Calculated properties

According to r²SCAN, a K atom occupying a La lattice site (next to 2 As, 1 Sb and 3 Te) in La6Sb2AsTe3 (P-1, #2) (substitution level 1/18) has a lattice constant a of 4.583 Å, a lattice constant b of 9.202 Å, a lattice constant c of 10.28 Å, a mean distance from the doped site to its 6 nearest neighbours of 3.357 Å and a change in volume per atom of 0.992 %.

According to SCAN+rVV10, Ba2Sc2CuAgSe6 (Pm) (remark: doubtful: it includes the strain energy of another functional's geometry) has an energy of mixing from BaScCuSe3 and BaScAgSe3 in the P21/m structure of 8.518 meV/atom.

According to DD-r²SCANH, an Y atom occupying a Nb lattice site in ilmenite LN (substitution level 1/8) has a calculated widest gap near the Fermi level of 6.191 eV and a calculated gap between filled and empty levels of 6.191 eV. In the lab, undoped LiNbO3 (R3c) shows a band gap of 3.76 eV (powder, diffuse reflectance).

At the BEEF-vdW level, an Y atom occupying a Ba lattice site in Ba2LaTaO6 (R-3, #148) (substitution level 1/8) (remark: doubtful: it includes the strain energy of another functional's geometry) shows a substitution energy of 1.41 eV.

According to MACE-MPA-0 (machine-learned potential), Ag2Cr2SnS6 (C2/m) has a bulk modulus of 55 GPa.

According to rev-vdW-DF2, La2Rh3Zn (P63/mmc, #194) has a calculated band gap of 0.00 eV.

According to r²SCAN+SOC, the (110) surface of TiV2Mo (Fm-3m) (8.6 Å film) has a work function of 4.55 eV.

According to HSE, ScHf2Zr4Ti (P4/mmm, #123) has a density of states within about 0.4 eV of the Fermi level of 1.080 states/eV per atom.

At the HSE level, BaHfWN4 (P21/m) shows a volume of 16.8 Å³ per atom.

At the PET-MAD-S 1.6 (machine-learned potential) level, Ca2Al3 (Fdd2) shows a bulk modulus of 43 GPa.

According to optPBE-vdW, the Pd6CuAs (100) surface (I4/mmm, #139) (10.1 Å thick layer) has a work function of 5.16 eV.

At the sX-LDA level, a free-standing 2D crystal of LiScI4 (C2/m, #12) (2-layer-thick film) shows an ionization energy of 6.78 eV.

At the PBEsol+DMFT level, Ca2MnSbO6 (C2/m, #12) (remark: not the ground state) shows a largest lasting moment of a d shell in the paramagnet of 3.888 μB and a largest instantaneous moment of a d shell of 3.967 μB.

According to HSE, MgYRh4Sb2 (R-3m) (remark: doubtful: it includes the strain energy of another functional's geometry) has a formation energy of -0.87 eV per atom.

According to HSE, a neutral Mn-site vacancy in SrCuMnSe3 (Cmcm, #63) (36-site supercell) has a net spin moment of the cell of 17.04 μB and a largest spin moment on one atom of 4.375 μB.

According to PET-OMat-S (machine-learned potential), the Ni2AuSn4 (10-11) surface (R-3m, #166) (10.9 Å thick layer) has a surface energy of 0.68 J/m².

At the r²SCAN level, La4YGa5 (P4/mmm, #123) shows a lattice constant a of 3.710 Å, a lattice constant c of 18.84 Å, a density of 6.357 g/cm³, a mean distance to the nearest neighbour of 3.203 Å and a shortest distance between two atoms of 3.086 Å.

According to r²SCAN-L, BaMnS2O8 (P321, #150) has a largest spin moment on one atom of 4.583 μB.

According to GGA-PBEsol, the Sc3MoN4 (010) surface (P2/c, #13) (12.4 Å thick layer) has a surface energy of 2.61 J/m².

At the r²SCAN level, the (010) surface of Fe3Si4 (C2/m) (7.2 Å film) shows a mean distance to the nearest neighbour of 2.330 Å, a distance between the film's outermost nuclei of 5.654 Å and a shortest distance between two atoms of 2.282 Å.

According to GGA-PBEsol, a Sn atom occupying a B lattice site in tetragonal potassium tetrahydroborate (substitution level 1/8) has a net spin moment of the cell of 1 μB and a largest spin moment on one atom of 0.035 μB.

At the r²SCAN-L level, neutral Mo on the Cu site in MoNiCu (P-6m2, #187) (36-site supercell) shows a density of states within about 0.4 eV of the Fermi level of 0.593 states/eV per atom.

According to HSE, an In atom occupying a Sn lattice site (site 4 of 6) in Pd6NiAu2Sn6 (P3m1, #156) (substitution level 1/18) has a substitution energy of -0.17 eV.

According to r²SCAN+rVV10+SOC, a Sn atom occupying a Bi lattice site in SrCuBi (P-6m2, #187) (substitution level 1/8) has a substitution energy of 0.26 eV.